compound	symmetry	system	method	result	lab value
Li2HOI	Pnma	-	PBE0@PBE	calculated min. direct gap 6.126 eV	-
Mo4 Re1	C2/m	+1% biaxial strain in the (001) plane	GGA-PBE	DOS within ~0.2 eV of E_F 0.830 states/eV per atom	-
fcc Ir	Fm-3m	-	SCAN	average volume per atom 13.8 A^3/atom	volume 14.15 Å³/atom (diffraction)
ordered Ge0.25Si0.75O2	C2	+2% biaxial strain in the (100) plane, other dimensions held	PET-OMat-S+D3(BJ) (machine-learned potential)	strain energy E_s 1.611 meV per atom; average in-plane normal stress (+ tensile, − compressive) 0.898 GPa	-
Co1 Mn1 S1	F-43m	-	GGA-PBEsol	elastic Debye temperature θ_D 251.8 K	-
Ga1 In4 P1 Sb4	Cm	+2% biaxial strain in the (010) plane	GGA-PBE	strain energy E_s 6.312 meV per atom; average in-plane normal stress (+ tensile, − compressive) 1.664 GPa	-
Ta2Zr2C3Si	R3m	-	LDA	DOS within ~0.2 eV of E_F 0.325 states/eV per atom	-
ordered Hf0.5Zr0.5O2	Pmn2_1	-	GGA-PBE	calculated min. direct gap 3.780 eV	-
face-centered cubic copper	-	-	LDA	average volume per atom 10.9 A^3/atom	volume 11.60 Å³/atom (diffraction)
WC-type niobium(III) nitride	-	-1% uniaxial strain along [0001]	WC	DOS within ~0.2 eV of E_F 0.126 states/eV per atom; strain energy E_s 2.538 meV per atom; σ (uniaxial, tension positive) -7.566 GPa	-
In1 O3 V1	R3c	-	GGA-PBEsol	average volume per atom 11.0 A^3/atom	-
La2Y2Ni3O10	I4/mmm	-	PBE+U	ΔE_f -2.61 eV atom⁻¹	-